First-principles data

[r2SCAN] hexagonal ordered In0.5Al0.5N (P-6m2), external pressure of 16 GPa: a = 3.486 Å, c-axis lattice parameter = 4.437 Å, volumetric mass density = 6.037 g/cm3, mean NN distance = 2.013 Å, shortest In–X distance (X in the first shell) = 2.013 Å, maximum first-shell bond length around indium = 2.013 Å
[PBEsol] In2Ga5P7 (R3m): a = 3.931 Å, c-axis lattice parameter = 67.69 Å, volumetric mass density = 4.373 g/cm3, mean NN distance = 2.375 Å
[PBEsol] PdNi2 (P-3m1), -1% uniaxial strain along [0001]: a = 2.607 Å, c-axis lattice parameter = 6.105 Å, volumetric mass density = 10.34 g/cm3, mean NN distance = 2.468 Å, shortest Pd–X distance (X in the first shell) = 2.596 Å, maximum first-shell bond length around palladium = 2.607 Å
[PBE] Y2Fe15Al2 (R-3m): a = 8.357 Å, c-axis lattice parameter = 12.54 Å
[LDA] tetragonal GaGeSbTe4 (I-4m2): a = 5.862 Å, c-axis lattice parameter = 11.38 Å, volumetric mass density = 6.577 g/cm3, mean NN distance = 2.872 Å
[r2SCAN] FePO4 (Cmcm), spins ferromagnetic: a = 5.242 Å, lattice parameter b = 7.805 Å, c-axis lattice parameter = 6.317 Å, volumetric mass density = 3.876 g/cm3, mean NN distance = 1.596 Å; vs measured: FePO4 (Cmcm): a = 5.231, b = 7.774, c = 6.333 Å (neutron powder diffraction, on the paper's own axes); FePO4 (ε, Cmcm): density = 3.86 g/cm³ (average of three determinations, metastable high-pressure phase, crystal structure)
[r2SCAN] trigonal HfGeSi2O8 (P3m1), external pressure of 4.5 GPa: a = 5.484 Å, c-axis lattice parameter = 9.211 Å, volumetric mass density = 3.013 g/cm3, mean NN distance = 1.635 Å, shortest O–X distance (X in the first shell) = 1.585 Å, maximum first-shell bond length around oxygen = 1.920 Å
[PBEsol] trigonal Cr2MnSb3 (P-3m1), +1% (0001) biaxial strain: a = 4.004 Å, c-axis lattice parameter = 16.71 Å, volumetric mass density = 7.503 g/cm3, mean NN distance = 2.695 Å, shortest Sb–X distance (X in the first shell) = 2.685 Å, maximum first-shell bond length around antimony = 2.714 Å
[rev-vdW-DF2] monoclinic ordered GeS0.125Se0.875 (Pm), -1.2% [010] uniaxial strain: a = 8.840 Å, lattice parameter b = 3.825 Å, c-axis lattice parameter = 10.99 Å, volumetric mass density = 5.208 g/cm3, mean NN distance = 2.565 Å, shortest Se–X distance (X in the first shell) = 2.582 Å
[PBEsol] PtPdNi2Si2Ge2 (Pm): a = 5.393 Å, lattice parameter b = 3.498 Å, c-axis lattice parameter = 5.918 Å, volumetric mass density = 9.228 g/cm3, mean NN distance = 2.351 Å, conventional-cell β = 90.15 deg
[PBE] IrPtO4 (Cmmm), +2% uniaxial strain along [100]: a = 6.563 Å, lattice parameter b = 6.470 Å, c-axis lattice parameter = 3.190 Å, volumetric mass density = 11.06 g/cm3, mean NN distance = 2.001 Å, shortest O–X distance (X in the first shell) = 1.975 Å
[PBE] trigonal In2AlP3 (P-3m1), P-3m1 ordering, 33% unlike pairs: a = 3.808 Å, c-axis lattice parameter = 9.343 Å, volumetric mass density = 4.947 g/cm3, mean NN distance = 2.656 Å
[PBE+D3(BJ)] In4TeSeS2 (P3m1), +2% biaxial strain in the (0001) plane: a = 4.114 Å, c-axis lattice parameter = 32.65 Å, volumetric mass density = 5.065 g/cm3, mean NN distance = 2.666 Å, shortest In–X distance (X in the first shell) = 2.586 Å, maximum first-shell bond length around indium = 2.814 Å
[PBE] orthorhombic PtPdGe2 (Pmn21), +1% [100] uniaxial strain: a = 3.731 Å, lattice parameter b = 5.794 Å, c-axis lattice parameter = 6.213 Å, volumetric mass density = 11.05 g/cm3, mean NN distance = 2.512 Å, shortest Pd–X distance (X in the first shell) = 2.505 Å
[PBE+U] monoclinic Ca2VRuO6 (P21/c): a = 5.399 Å, lattice parameter b = 5.552 Å, c-axis lattice parameter = 9.309 Å, conventional-cell β = 125.1 deg
[r2SCAN] monoclinic Si5C7 (Cm), +1% (010) biaxial strain: a = 12.82 Å, lattice parameter b = 2.768 Å, c-axis lattice parameter = 7.357 Å, volumetric mass density = 2.902 g/cm3, mean NN distance = 1.713 Å, shortest Si–X distance (X in the first shell) = 1.784 Å